Simulation summary

compound	symmetry	system	lab value	method	result
V3Rh3Co2	Immm	at 4 GPa	-	GGA-PBEsol	volume 12.2 Å³ per atom
C12H10Cl2HgN2O4	#2	at 1.5 GPa	C12H10Cl2HgN2O4 (P-1): a = 3.83, b = 6.563, c = 14.583 Å (single crystal, 298 K, single-crystal X-ray diffraction, on the paper's own axes)	r2SCAN+D3(BJ)	lattice parameter a 3.653 angstrom; cell length b 6.261 angstrom; unit cell dimension c 14.25 angstrom; mass density 2.725 g/cm3; mean distance to the closest neighbouring atom 1.264 angstrom; shortest N–neighbor distance in the first coordination shell 1.327 angstrom
bcc strontium	-	-0.75% biaxial strain in the (111) plane	-	LDA	electronic density of states near the Fermi level (within about 0.2 eV) 0.989 states/eV per atom; Fermi velocity averaged over the Fermi surface 3.325 10⁵ m/s; strain energy Es 0.674 meV atom⁻¹; avg. in-plane stress (+ = tension) -0.289 GPa
Zn8Ag3	#12	-	-	HSE06	electronic density of states near the Fermi level (within about 0.4 eV) 0.216 states/eV per atom
Al2Ti2O7	C2/c	at 12 GPa	-	PET-MAD-S 1.6 (machine-learned potential)	volume 10.3 Å³ per atom
FeCe2Ge4	#38	+2% uniaxial strain along [100]	-	GAM	electronic density of states near the Fermi level (within about 0.2 eV) 2.615 states/eV per atom; spin polarisation of the electronic states near the Fermi level 58.51 %; largest local magnetic moment (spin contribution) 1.695 Bohr magnetons
AuGeSb	#216	-	-	AM05	electronic density of states near the Fermi level (within about 0.2 eV) 0.280 states/eV per atom; Fermi velocity averaged over the Fermi surface 7.695 10⁵ m/s
GaPdGd	#189	-	-	GGA-PBEsol	frequency of the lowest Γ-point optical mode (negative values denote imaginary frequencies) 78.25 cm-1
La4AsTe3	Cmmm	-	-	HSE06	volume 32.7 Å³ per atom
PtRuP	#216	-	-	PET-OMAD-S (machine-learned potential)	isotropic aggregate VP 5.227 km/s; transverse elastic wave velocity in the polycrystal 2.462 km/s; θD^el 340.6 K
layered perovskite strontium pyroniobate	#36	-3% uniaxial strain along [100]	-	SevenNet-0 (machine-learned potential)	strain energy Es 6.545 meV atom⁻¹; σ (uniaxial, tension positive) -4.268 GPa
WZr2Si2	#127	+2.4% biaxial strain in the (001) plane, other dimensions held	-	r²SCAN	reflectance (589 nm) 50.86 %; index of refraction at 589 nm 3.510; imaginary part of the refractive index at 589 nm 2.869; index of refraction at 193 nm 2.286; imaginary part of the refractive index at 193 nm 2.480
FeGe4S2Te3	#8	-	-	GGA-PBEsol	average of the 6 shortest interatomic distances from the Fe site 2.618 angstrom
Li2BaSiO4	I-42m	+1% biaxial strain in the (100) plane	-	TASK	conduction-band effective mass 0.79 m₀
Pb3Cd2Se5	R-3m	-	-	HSE06	lattice parameter a 4.219 angstrom; unit cell dimension c 51.80 angstrom; mass density 7.744 g/cm3; mean distance to the closest neighbouring atom 2.967 angstrom; shortest Se–neighbor distance in the first coordination shell 2.876 angstrom; largest Se–ligand distance in the first coordination shell 3.058 angstrom
OsBaN3	#26	-	-	PET-OMat-S (machine-learned potential)	frequency of the lowest Γ-point optical mode (negative values denote imaginary frequencies) 32.47 cm-1
SrB2PtO6	#148	-1.2% biaxial strain in the (0001) plane	-	GGA-PBEsol	conduction-band effective mass 2.48 m₀
Al2B3As3Sb2	#44	-	-	PET-OMat-S (machine-learned potential)	heat of formation 0.18 eV per atom
Al2B6N5P3	#156	-2% uniaxial strain along [1-100]	-	r²SCAN	mean transverse strain ε_trans 0.392 %
Co2MnTa	#123	spins 120° spiral	-	GGA-PBEsol	electronic density of states near the Fermi level (within about 0.4 eV) 1.150 states/eV per atom
C17H10FN3O2	P-1	at 4.5 GPa	-	PET-OMat-S+D3(BJ) (machine-learned potential)	frequency of the lowest Γ-point optical mode (negative values denote imaginary frequencies) 44.99 cm-1
ordered InP0.25Sb0.75	#121	-	-	AM05	bulk elastic modulus 46 GPa
lithium oxide (Li2O)	#62	-3% biaxial strain in the (100) plane	-	rigid-ion Morse (force field)	strain energy Es 10.59 meV atom⁻¹; avg. in-plane stress (+ = tension) -7.822 GPa
MgHCl	#194	+2.25% biaxial strain in the (11-20) plane	-	WC	theoretical direct gap Eg,dir 2.853 eV